Compound & Symmetry & Case & Theory & Remark & Result & experiment \\
\hline
Tm$_3$O$_4$F & R-3m & temperature: 300 & Boltzmann equation in r2SCAN & - & mean lattice thermal conductivity in r2SCAN at 300 K 3.4 W/(m K); lattice thermal conductivity in its worst direction at 300 K by the Boltzmann equation in r2SCAN 2.59 W/(m K); ratio of the best direction's lattice thermal conductivity to the worst's at 300 K by the Boltzmann equation in r2SCAN 1.47; mean width of the phonons, as a share of their frequency, in r2SCAN at 300 K 3.6 %; share of the lattice thermal conductivity that is tunnelling between modes at 300 K by the Boltzmann equation in r2SCAN 15.23 % & - \\
HfGe$_4$S$_6$ & P-1 & - & DD-RSH-CAM with spin-orbit coupling & - & calculated excess of the least direct gap over the band gap by DD-RSH-CAM 0.18 eV & - \\
Li5Cu3Ti3GeO12 & P-1 & - & r2SCANh & - & electronic permittivity 5.02; lowest optical vibration at Γ 72 cm⁻¹; highest vibration at Γ, with the longitudinal shift 802 cm⁻¹; static birefringence 1.95; lowest polar vibration 87 cm⁻¹ & - \\
Sb2O3F3 & Amm2 & - & r2SCAN+rVV10 & - & magnetic moment 0.00 μB per atom & - \\
MoB4 & R-3m & (10-14) surface & r2SCAN+rVV10 & - & surface energy 3.17 J/m² & - \\
Sc$_4$Ga$_2$O$_9$ & Cmc2$_1$ & - & PBE0 & - & magnetic moment 0.00 μB per atom & - \\
Hg2Ni3TeO8 & P2/c & - & r2SCAN+U & - & volume 13.7 Å³ per atom & - \\
(201) Au$_4$WO$_5$ surface & I4 & - & r2SCAN+U & may be polar & surface energy 0.64 J/m² & - \\
LiHfS$_2$ & Fd-3m & - & r2SCAN & - & density 6.04 g/cm³; energy above competing phases 46 meV/atom; cohesive energy 5.14 eV/atom; states at Fermi level 0.33 per eV per atom & - \\
NaNb$_3$O$_6$F$_3$ & C2 & - & r2SCAN & - & formation energy -3.00 eV per atom & - \\
(221) TbTeF surface & P2$_1$3 & - & r2SCAN & - & surface energy 0.55 J/m² & - \\
tolbachite (CuCl2) & C2/m & - & r2SCAN+rVV10 & - & largest atomic moment 0.57 μB; magnetisation 0.00 T; lead of parallel spins over the best other order -11 meV per magnetic atom & ordered moment = 0.5 μB (monoclinic layered, for Cu, 2 K, neutron powder diffraction) \\
Ag & Im-3m & - & r2SCAN & - & formation energy 0.03 eV per atom & - \\
PtTe$_5$ & P-3m1 & - & r2SCAN+rVV10 & - & bulk modulus 40 GPa & - \\
Mn$_8$FeGe$_7$N$_{16}$ & P-4 & - & r2SCAN & - & largest atomic moment 3.79 μB; magnetisation 0.13 T; size of the spin polarisation at Fermi level 100 %; lead of parallel spins over the best other order -354 meV per magnetic atom & - \\
CaAl2O4 & R3 & - & r2SCAN & - & formation energy -3.18 eV per atom & CaAl2O4 (P21/c): formation enthalpy = -2321.3 kJ/mol (298 K) \\
PbSnO$_3$ & P6$_3$mc & - & r2SCAN & - & density 6.91 g/cm³; energy above competing phases 202 meV/atom; cohesive energy 4.36 eV/atom & PbSnO3 (phase not stated): density = 8.1 g/cm³ \\
C15 MgCu$_2$ & - & - & r2SCAN, for the best-conducting or the mean polarisation & - & energy of the lowest plasmon for the best-conducting or the mean polarisation 11.10 eV & - \\
Li2Mg3SnB4 & P-3m1 & - & r2SCAN & - & density 2.95 g/cm³; energy above competing phases 117 meV/atom; cohesive energy 3.78 eV/atom; states at Fermi level 0.21 per eV per atom & - \\
SrIr$_2$O$_7$ & Imma & - & r2SCAN & - & magnetic moment 0.20 μB per atom & - \\
1T-GeS$_2$ & P-3m1 & carriers: electrons & a thermal average over PBEsol's bands (fitted to HSE06's) & - & electrons' conductivity mass on HSE06's bands 0.384 mₑ & - \\
LiGe3N4 & Pca21 & - & r2SCAN+rVV10 & - & magnetic moment 0.00 μB per atom & - \\
SrPdH$_6$ & F-43m & - & r2SCAN+rVV10 & - & volume 12.8 Å³ per atom & - \\
PbGaSbO$_6$ & P4$_2$nm & - & HSE06 & - & calculated least direct gap 1.81 eV & - \\